Computed values

hexagonal YC2 [No. 191] was studied in DFT-LDA, where its volume equals 9 Å³/atom. Measurements on YC2 (I4/mmm) find a volume of 13.95 Å³/atom (diffraction). zincblende PbS was studied in DFT-LDA, where its volume equals 34 Å³/atom. Experiment gives PbS (Fm-3m) a volume of 26.06 Å³/atom (250 K, diffraction). Within GFN1-xTB (tight binding), zinc-blende AlAs [F-43m] (at 3 GPa) is found to have a volume of 21 Å³/atom. In experiments on AlAs (F-43m) at ambient pressure, the volume is 22.67 Å³/atom (diffraction). Within GGA-PBE, cubic ZnS is found to have a volume of 20 Å³/atom. In experiments on it, the volume is 19.78 Å³/atom (diffraction). Within r²SCAN, B2 MgTl [No. 221] is found to have a volume of 24 Å³/atom. In the lab, it shows a volume of 23.88 Å³/atom (diffraction). Within LAK, tetragonal BAl2As3 [No. 119] is found to have a volume of 20 Å³/atom. Within GGA-PBEsol, SiGe [P-6m2] (-2.4% biaxial strain in the (10-10) plane) is found to have a volume of 20 Å³/atom. Within rSCAN, CuAu-ordered In0.5Ga0.5P is found to have a volume of 23 Å³/atom. beta-tin Si was studied in PET-OMAD-S (machine-learned potential), where its volume equals 15 Å³/atom. In the lab, Si (Fd-3m) shows a volume of 20.02 Å³/atom (298 K, diffraction). MgCu2-type LaAl2 was studied in r²SCAN, where its volume equals 22 Å³/atom. Within GGA-PBE, hexagonal ordered Ta0.5Nb0.5C [No. 187] is found to have a volume of 13 Å³/atom. cubic Ti [No. 225] was studied in DFT-LDA, where its volume equals 16 Å³/atom. When Ti (P63/mmc) is measured, the volume is 17.64 Å³/atom (diffraction).